Q: What does PBE+U give for Cr2Li3NaO6 (P2/c)?
A: The energy of formation is -2.17 eV/atom.

Task: estimate the PBE+U result for Mn3Cu9Gd2P7 (Pm).
Answer: energy of formation -0.44 eV/atom

Task: estimate the r2SCAN result for Ga2InSb3 (P3m1).
Answer: energy of formation -0.20 eV/atom

Q: What does rSCAN give for gallium(III) arsenide (P6_3/mmc)?
A: The energy of formation is 0.00 eV/atom.
When GaAs (F-43m) is measured, the formation enthalpy is -71 kJ/mol (298 K).

Task: estimate the r2SCAN result for Ti2P2As3I3 (Cm) (remark: doubtful: it includes the strain energy of another functional's geometry).
Answer: energy of formation -0.35 eV/atom

Q: What does PET-OMAD-S (machine-learned potential) give for ordered W0.5Mo0.5N (P3m1)?
A: The energy of formation is -0.28 eV/atom.

Task: estimate the r2SCAN result for K5Cl4I (P4/mmm) (remark: doubtful: it includes the strain energy of another functional's geometry).
Answer: energy of formation -2.00 eV/atom

Task: estimate the PBEsol result for Pb2NbSnO6 (P4mm).
Answer: energy of formation -1.79 eV/atom

Q: What does TPSS give for TaIrSi2 (Pmc21)?
A: The energy of formation is -0.33 eV/atom.

Task: estimate the PBE+D3(BJ) result for Sb2SeTe2 (Cm).
Answer: energy of formation -0.12 eV/atom

Q: What does MACE-MPA-0 (machine-learned potential) give for Ba4BiSb (Cmcm)?
A: The energy of formation is -0.81 eV/atom.

Q: What does PBE give for HgMgSeTe (R3m)?
A: The energy of formation is -0.64 eV/atom.

Task: estimate the PET-MAD-S 1.6 (machine-learned potential) result for rocksalt tin(II) selenide (Fm-3m).
Answer: energy of formation -0.42 eV/atom
In experiments on SnSe (Pnma), the formation enthalpy is -21.7 kcal/mol (298 K, hot-zone calorimetry).

Q: What does r2SCAN give for NbTiSr2O6 (P4/mmm) (remark: doubtful: it includes the strain energy of another functional's geometry)?
A: The energy of formation is -3.29 eV/atom.

Task: estimate the PBE result for In3GaAs2Sb2 (P3m1).
Answer: energy of formation -0.14 eV/atom

Q: What does LDA give for BiPb2InO6 (Fm-3m) (remark: doubtful: it includes the strain energy of another functional's geometry)?
A: The energy of formation is -1.26 eV/atom.

Q: What does PET-OMAD-S (machine-learned potential) give for a two-dimensional (2D) nanosheet of titanium diselenide?
A: The energy of formation is -1.12 eV/atom.

Q: What does PET-OMat-S (machine-learned potential) give for NiCoFe6 (Amm2)?
A: The energy of formation is 0.01 eV/atom.

Q: What does MACE-MPA-0 (machine-learned potential) give for Ti2ZrHfO8 (P2)?
A: The energy of formation is -3.40 eV/atom.

Task: estimate the PBE+U result for Mn3Li4O6 (P1).
Answer: energy of formation -2.09 eV/atom

Task: estimate the PBE+U result for BiNi7O12 (Cm).
Answer: energy of formation -1.00 eV/atom

Q: What does PBE give for BWO (Cmce) (remark: doubtful: it includes the strain energy of another functional's geometry)?
A: The energy of formation is -1.66 eV/atom.
As measured, Bi2WO6 (Pca21) has a formation enthalpy of -1441 kJ/mol, or -1.659 eV/atom (oxide-melt solution calorimetry).

Task: estimate the MACE-MPA-0 (machine-learned potential) result for antiperovskite Sc3AlC (Pm-3m).
Answer: energy of formation -0.62 eV/atom

Task: estimate the LDA result for Ta5NbHf4Si6 (P3) (remark: doubtful: it includes the strain energy of another functional's geometry).
Answer: energy of formation -0.65 eV/atom

Task: estimate the PBE result for Mn2FeCo3Ni6 (Pmm2).
Answer: energy of formation -0.05 eV/atom

Task: estimate the rVV10 result for Mo4TaTi (Amm2) (remark: doubtful: it includes the strain energy of another functional's geometry).
Answer: energy of formation -0.10 eV/atom

Task: estimate the PBEsol result for WSTe (R3m) (remark: doubtful: it includes the strain energy of another functional's geometry).
Answer: energy of formation -0.41 eV/atom

Q: What does MACE-MPA-0+D3(BJ) (machine-learned potential) give for cubic lead titanium oxide (Pm-3m)?
A: The energy of formation is -2.50 eV/atom.
Experimentally, PbTiO3 (distorted CaTiO3 type, P4mm) has a formation enthalpy of -286.5 kcal/mol, or -2.485 eV/atom (298 K).

Task: estimate the vdW-DF result for Sn4ZrS10 (P-3m1).
Answer: energy of formation -0.77 eV/atom

Task: estimate the r2SCAN result for InKS2 (R-3m).
Answer: energy of formation -1.13 eV/atom

Task: estimate the SevenNet-l3i5 (machine-learned potential) result for NiAuSn8 (C222).
Answer: energy of formation -0.09 eV/atom

Q: What does r2SCAN give for ordered Zr0.5Ti0.5C (Pmmn) (remark: doubtful: it includes the strain energy of another functional's geometry)?
A: The energy of formation is -0.98 eV/atom.